Task: estimate the r2SCAN result for the (112̄0) surface of In₂NP [P3m1] (7.8 Å slab).
Answer: IP 5.4 eV

Task: estimate the PBE result for the (0001) surface of C40 NbSi₂ [P6₄22] (13.2 Å slab).
Answer: workfunction 4.0 eV
When NbSi2 (P6222) is measured, the work function is 4.19 eV (298 K).

Task: estimate the PBEsol result for the (101̄0) surface of InVC₂ [P6₃mc] (5.9 Å slab).
Answer: average nearest-neighbor distance ⟨dNN⟩ 1.968 Å, geometric slab thickness excluding atomic radii 4.685 Å and smallest interatomic separation 1.877 Å

Q: What does PBEsol give for the point defect Ti_{Ta} (site 3 of 3) in Ta₃WMo₃ [R3m] (-2.25% (0001) epitaxial strain, dopant fraction 1/12)?
A: The average DOS within approximately ±0.4 eV of the Fermi level is 0.525 states/eV per atom.

Task: estimate the r2SCAN result for TaNbW₂Si₈ [P1̄].
Answer: K0 208 GPa

Task: estimate the PBE result for Ti4Co4SbAs3 [P-43m].
Answer: electron effective mass m* 3.03 m₀

Q: What does optB86b-vdW give for the (001) surface of TiO2 [Pnma] (18.0 Å film)?
A: The IP is 6.8 eV.
In the lab, TiO2 (P42/mnm) shows an ionisation energy of 7.36 eV (single crystal, (001) face, photoelectron spectroscopy).

Q: What does PBE0 give for Li₂TaVO₆ [R3]?
A: The computed VBM–CBM gap is 4.5 eV.

Q: What does HSE06@PBE give for an isolated sheet of BiSbSTe₂ [R3m] (layer number N = 1)?
A: The computed VBM–CBM gap is 1.2 eV.

Task: estimate the PBEsol result for the point defect Zn_{In} in CuAu-ordered AlInAs₂ [P4̄m2] (1 in every 8 substituted).
Answer: substitution energy E_sub 0.5 eV

Q: What does PBEsol give for Ca substituting for Sc in wolframite-type ScTaO4 [P2/c] (1 in 4)?
A: The total magnetic moment per cell is 0.997 μB and the maximum atom-resolved spin moment is 0.111 μB.

Task: estimate the r2SCAN result for an isolated sheet of InSbSeTe₂ [R3m] (2-layer stack) (remark: doubtful).
Answer: IP 4.5 eV

Q: What does PBEsol give for the (112̄0) surface of Zr₂CN [R3̄m] (8.2 Å slab)?
A: The average DOS within approximately ±0.2 eV of the Fermi level is 0.265 states/eV per atom.

Q: What does PBE give for the point defect Ta_{Ti}× in TiSiTaC₃ [Imm2] (periodic cell with 30 atoms)?
A: The mean outward displacement of first-shell atoms from the defect site is 0.014 Å and the maximum host-atom displacement is 0.021 Å.

Task: estimate the LDA result for the (100) surface of W2Co2BAs [Pmn21] (5.1 Å film).
Answer: average DOS within approximately ±0.2 eV of the Fermi level 0.897 states/eV per atom

Q: What does PBE+D2 give for the (110) surface of rock-salt ScN (11.1 Å slab) (remark: doubtful: it includes the strain energy of another functional's geometry)?
A: The surface energy per unit area is 3.2 J/m2.